Computed values

Within r2SCAN, Zn5Mg2O7 (space group R3m) (at 16 GPa) is found to have an a-axis length of 3.130 Å, a lattice parameter c of 53.57 Å, a crystal density of 5.342 g/cm³, an average nearest-neighbour interatomic distance of 1.913 Å, a shortest O–neighbor distance in the first coordination shell of 1.902 Å and a longest O–X distance (X = first-shell neighbor) of 1.923 Å. ThCr2Si2-type Co2LaP2 (spins antiparallel between neighbouring (001) planes) was studied in PBEsol (remark: doubtful), where its a-axis length equals 3.711 Å and its lattice parameter c equals 11.25 Å. Measurements on Co2LaP2 (I4/mmm) find a = 3.815, c = 11.04 Å. ordered Cd0.25Zn0.75S0.5Se0.5 (space group P3m1) ([1-100] axis strained uniaxially by +1.2%) was studied in PBE, where its a-axis length equals 4.043 Å, its lattice parameter c equals 13.27 Å, its crystal density equals 4.727 g/cm³, its average nearest-neighbour interatomic distance equals 2.442 Å, its shortest Se–neighbor distance in the first coordination shell equals 2.470 Å and its longest Se–X distance (X = first-shell neighbor) equals 2.601 Å. rocksalt germanium monoselenide (at 6 GPa) was studied in PBEsol, where its a-axis length equals 5.418 Å, its crystal density equals 6.332 g/cm³, its average nearest-neighbour interatomic distance equals 2.709 Å, its shortest Se–neighbor distance in the first coordination shell equals 2.709 Å, its longest Se–X distance (X = first-shell neighbor) equals 2.709 Å and its relative change in volume ΔV/V0 equals -7.192 %. As measured, GeSe (high-temperature cubic B1, Fm-3m) at ambient pressure has a = 5.73 Å. As measured, GeSe (orthorhombic, Pnma) at ambient pressure has a density of 5.6 g/cm³ (298 K). Within PBE, Lu4Ni2C5 (space group Pmm2) is found to have an a-axis length of 3.514 Å, a b of 11.39 Å and a lattice parameter c of 3.641 Å. AuAg3In4 (space group P3m1) (+1.6% uniaxial strain along [0001]) was studied in PBEsol, where its a-axis length equals 3.190 Å, its lattice parameter c equals 18.41 Å, its crystal density equals 10.03 g/cm³, its average nearest-neighbour interatomic distance equals 2.890 Å, its shortest In–neighbor distance in the first coordination shell equals 2.881 Å and its longest In–X distance (X = first-shell neighbor) equals 3.277 Å. Within PBEsol, AgLiBaGeSe4 (space group I-4) is found to have an a-axis length of 7.000 Å, a lattice parameter c of 8.272 Å, a crystal density of 5.249 g/cm³, an average nearest-neighbour interatomic distance of 2.549 Å, a shortest Se–neighbor distance in the first coordination shell of 2.365 Å and a longest Se–X distance (X = first-shell neighbor) of 2.666 Å. Within PBE, VTaO5 (space group C2/m) is found to have an a-axis length of 8.150 Å, a b of 6.537 Å, a lattice parameter c of 8.704 Å, a crystal density of 4.512 g/cm³, an average nearest-neighbour interatomic distance of 1.782 Å and an interaxial angle β in the conventional cell of 98.08 °. Within PBE+D3(BJ), ordered MoSSe0.5Te0.5 (space group P3m1) (+3% (0001) biaxial strain) is found to have an a-axis length of 3.362 Å, a lattice parameter c of 12.44 Å, a crystal density of 6.310 g/cm³, an average nearest-neighbour interatomic distance of 2.502 Å, a shortest Mo–neighbor distance in the first coordination shell of 2.428 Å and a longest Mo–X distance (X = first-shell neighbor) of 2.717 Å. MoVS3Se (space group P3m1) (-0.75% uniaxial strain along [1-100]) was studied in PBE+D3(BJ), where its a-axis length equals 3.161 Å, its lattice parameter c equals 12.06 Å, its crystal density equals 5.100 g/cm³, its average nearest-neighbour interatomic distance equals 2.386 Å, its shortest Se–neighbor distance in the first coordination shell equals 2.476 Å and its longest Se–X distance (X = first-shell neighbor) equals 2.481 Å. PtRu5 (space group P-6m2) (+0.75% (0001) biaxial strain) was studied in PBE, where its a-axis length equals 2.755 Å, its lattice parameter c equals 13.00 Å, its crystal density equals 13.62 g/cm³, its average nearest-neighbour interatomic distance equals 2.646 Å, its shortest Ru–neighbor distance in the first coordination shell equals 2.612 Å and its longest Ru–X distance (X = first-shell neighbor) equals 2.778 Å. HfZrBr4Cl4 (space group P2) was studied in PBE+D3(BJ), where its a-axis length equals 6.342 Å, its b equals 7.659 Å, its lattice parameter c equals 6.455 Å, its crystal density equals 4.029 g/cm³, its average nearest-neighbour interatomic distance equals 2.465 Å and its interaxial angle β in the conventional cell equals 106.1 °.